First-principles data

Experimentally, PtPb4 (P4/nbm) has a volume of 26.55 Å³/atom (diffraction). Within DFT-PBEsol, PtPb4 (space group Ccce, orthorhombic) is found to have a volume of 26.9 Å³ per atom.